Computed values

Calculations on Sn₃Ag₁₂Sb [Pmm2] (uniaxial ε_[100] = +1.5%, ε_⊥ = 0) with DFT (PBEsol) yield an electronic DOS in a window of about ±0.4 eV centered on the Fermi energy of 0.259 states/eV per atom, an E_strain of 1.844 meV per atom and a uniaxial stress (+ tensile, − compressive) of 2.082 GPa. Calculations on orthorhombic-II zirconia with DFT (PBE) yield a V/N of 10.3 Å3/atom. When ZrO2 (P21/c) is measured, the volume is 11.74 Å³/atom (diffraction). With MEAM (force field), we obtain for Ni₈CoFe₂Mn [P4/mmm] (-4.5% strain applied along the [001] axis) a V/N of 11.1 Å3/atom. With DFT (PBEsol), we obtain for V₂CsP₂ [I4/mmm] an electronic DOS in a window of about ±0.2 eV centered on the Fermi energy of 0.941 states/eV per atom. Calculations on LaPt3B [P6/mmm] (+1.6% biaxial strain in the (0001) plane) with DFT (PBEsol) yield a theoretical energy gap of 0.00 eV. With DFT (PBEsol), we obtain for Ge2C3 [R3m] a ρ_calc of 5.455 g/cm3, a mean nearest-neighbour (NN) spacing of 1.798 Å, an a of 2.885 Å, a c-axis length of 45.93 Å and an average first-shell bond length around the Ge site of 1.907 Å. Calculations on Sn₂HgPb₂Te₅ [P4mm] with DFT-LDA (remark: doubtful: the k-mesh, or the interpolation on it, may be too coarse) yield an electronic DOS in a window of about ±0.2 eV centered on the Fermi energy of 0.327 states/eV per atom. Calculations on orthorhombic magnesium germanium nitride [Pna2₁] (biaxial ε_∥ = +1%, (100) plane) with PBE+D3 yield a theoretical lowest direct band-gap energy E_dir of 2.446 eV. Experiment gives MgGeN2 (Pna21) a band gap of 4.28 eV (film, optical transmittance). Calculations on 1T-platinum diselenide [P3̄m1] with PBE+D3(BJ) yield a V/N of 19.7 Å3/atom. Experiment gives it a volume of 20.18 Å³/atom (diffraction). Calculations on tantalum nitride [P6₃mc] with r2SCAN meta-GGA yield a heat of formation of -0.93 eV/atom. Measurements on TaN (hexagonal) find a formation enthalpy of -251 kJ/mol (298 K). Calculations on AlNbHfC [P3̄m1] with PET-MAD-S 1.6 (machine-learned potential) yield an elastic constant C44 of 130.6 GPa, a Poisson's ratio (Voigt–Reuss–Hill average) of 0.195, a longitudinal sound velocity v_l (polycrystalline) of 6.048 km/s, a transverse sound velocity v_t of the polycrystalline aggregate of 3.721 km/s and a Debye temperature (elastic) of 491.2 K. Calculations on manganese dioxide [Fm3̄m] with DFT (PBEsol) yield a V/N of 8.8 Å3/atom. In experiments on MnO2 (P42/mnm), the volume is 9.24 Å³/atom (diffraction).